Simulation summary

At the optB88-vdW level, PtAu3 [C2/m] (+1.2% biaxial strain in the (001) plane) shows a DOS within ~0.2 eV of EF of 0.380 states/eV per atom and an average Fermi velocity of 7.845 10⁵ m/s. According to LDA, LiNbOsSn [F-43m] has a ΔHf of -0.35 eV atom⁻¹. According to r2SCAN+D4, Na3TeF [Pm-3m] (+2.4% uniaxial strain parallel to [111]) has a static dielectric constant κ of 9.6. At the HSE06 level, Rb2KIrO6 [Fm-3m] shows a calculated min. direct gap of 1.435 eV and a median ħω of optical transitions of 3.008 eV. According to PET-OMAD-S (machine-learned potential), silver aluminum selenide [P42/m] has a ΔHf of -0.50 eV atom⁻¹. According to mBEEF, the Mo-Pt compound MoPt4 [I4/m] has a mean atomic volume of 14.6 Å³ per atom. According to PBEsol, the calcium hafnium vanadium nitride Ca2HfVN4 [P2/m] has a calculated band-gap energy of 0.00 eV. According to HSE12, Hf2CSi [P63/mmc] has a mean atomic volume of 15.4 Å³ per atom. According to r2SCAN, RbAuSeS2 [C2/c] has a ΔHf of -0.56 eV atom⁻¹. At the HISS level, ZnAsP [Cm] (on the lattice of HgAsP) shows a calculated band-gap energy of 0.59 eV. At the MS-PBEl level, Pt4ZrS5Se5 [P3m1] (remark: doubtful: it includes the strain energy of another functional's geometry) shows a ΔHf of -0.53 eV atom⁻¹. At the TM level, the zirconium tungsten silicide Zr3WSi2 [Fmm2] shows a mean atomic volume of 17.5 Å³ per atom. At the LDA level, RuIr3O8 [R-3] shows a DOS within ~0.4 eV of EF of 0.594 states/eV per atom. According to PBEsol+DMFT, VCu3 [I4/mmm] (on the lattice of VNi3) has a largest local d moment surviving at long times in the paramagnet of 2.229 μB and a maximum instantaneous local moment of a d shell of 2.774 μB. According to PBEsol0+SOC, the potassium silver iridium hydride K2AgIrH6 [P-3m1] has a calculated band-gap energy of 4.44 eV. At the HSE06+D3(BJ) level, 3R-tantalum disulfide ((0001)-plane biaxial strain: +2%, cell clamped out of plane) shows a softest optical mode frequency at q = 0 (negative if unstable) of 238.7 cm^-1. According to HISS, Ti6Al2C [P4/mmm] has a mean atomic volume of 15.2 Å³ per atom. According to vdW-DF3-opt2, the tungsten silicide WSi [P213] has a mean atomic volume of 14.5 Å³ per atom. According to HSE03, Sn5S2Se2Te [R3m] (+1.2% biaxial strain in the (10-10) plane) has a calculated band-gap energy of 0.17 eV. At the r2SCAN level, the V-Zn-Al compound VZn2Al [P4/mmm] (using the NbZn2Al cell parameters) shows a softest optical mode frequency at q = 0 (negative if unstable) of 141.6 cm^-1. At the PBEsol level, the Hf-Ir compound Hf2Ir [I4/mcm] shows a ΔHf of -0.67 eV atom⁻¹. At the r2SCAN level, the Fe-Rh-In compound FeRh2In [P4/mmm] (at a pressure of 6 GPa) shows a mean atomic volume of 14.5 Å³ per atom. According to r2SCAN, the Nb-Pd-Pt compound NbPd2Pt [P4/mmm] has a DOS within ~0.2 eV of EF of 1.316 states/eV per atom and an average Fermi velocity of 2.484 10⁵ m/s. According to PBEsol, the W-Pt-Al compound WPtAl2 [P4/mmm] has a DOS within ~0.2 eV of EF of 0.475 states/eV per atom, an average Fermi velocity of 6.351 10⁵ m/s, a Hill-averaged shear modulus GH of 86.54 GPa, a Young's modulus (Voigt–Reuss–Hill average) of 227.4 GPa, an elastic stiffness constant C11 of 338.8 GPa and an elastic stiffness constant C12 of 86.50 GPa. At the HSE12s level, the Zr-Ir-Zn compound ZrIr2Zn [P4/mmm] (+0.75% biaxial strain parallel to (110)) shows a mean atomic volume of 15.5 Å³ per atom. According to SevenNet-0 (machine-learned potential), Rb2Ca2SbBi [P4mm] (-1.5% uniaxial strain along [100]) has a mean atomic volume of 43.2 Å³ per atom. According to vdW-DF-cx, the vanadium tungsten nitride VW2N3 [P-62c] has a calculated band-gap energy of 0.00 eV. At the PBEsol level, rutile MoO2 [P42/mnm] shows a mean atomic volume of 11.2 Å³ per atom. In the lab, it shows a volume of 11.02 Å³/atom (diffraction). According to r2SCAN+D4, the magnesium copper silicide Mg4CuSi [I422] has a mean atomic volume of 18.2 Å³ per atom. According to PBEsol, Mg2CdTeSe2 [P21] has a mean atomic volume of 28.9 Å³ per atom. At the PBEsol level, Hg2GeO4 [Fddd] shows a ΔHf of -0.94 eV atom⁻¹. According to r2SCAN+D4+SOC, ordered ZnS0.75Se0.25 [P-4m2] (at a pressure of 16 GPa) has a mean atomic volume of 17.3 Å³ per atom.